Computed values

Formula & Symmetry & Case & Method & Remark & Calculated band-gap energy [eV] & expt. \\
\hline
TiNbMoN3 & Imm2 & - & TPSS & - & 0.00 & - \\
Al$_3$As$_2$Sb & Imm2 & sheared by +1.12% between the [100] and [001] axes & DFT-LDA & - & 1.08 & - \\
SnGeO$_4$ & P2$_1$/c & (001) plane strained biaxially by +1%, remaining dimensions unchanged & HSE06@PBE & - & 2.23 & - \\
rocksalt lanthanum arsenide & - & -1.2% isotropic strain within the (001) plane & r2SCAN meta-GGA & - & 0.00 & - \\
CaMg2Sb2 & P-3m1 & -0.75% biaxial strain in the (0001) plane & DFT-LDA & - & 0.79 & - \\
15R-SiC & R3m & - & HSE03 & - & 2.67 & band gap 2.9 eV (15R, 300 K) \\
GeBi$_4$Te$_7$ & P$\bar{3}$m1 & - & rVV10 & - & 0.39 & band gap 0.21 eV (powder, temperature dependence of resistivity in the intrinsic region) \\
FeBi$_2$ScO$_6$ & R3 & +2% isotropic strain within the (0001) plane & HSEsol & not the ground state; doubtful: the step to a band edge, which was taken from another method's bands, may not hold here & 3.44 & - \\
TaSiC2 & P63mc & - & DFT (PBE) & - & 0.00 & - \\
Sn$_3$SiO$_8$ & Immm & +2.25% isotropic strain within the (001) plane & revPBE & - & 1.16 & - \\
Ge$_3$Si$_3$N$_8$ & Pm & - & GLLB-SC & - & 5.22 & - \\
AlInSc$_2$N$_4$ & P2/m & sheared by +5.4% between the [100] and [010] axes & r2SCAN meta-GGA & - & 1.73 & - \\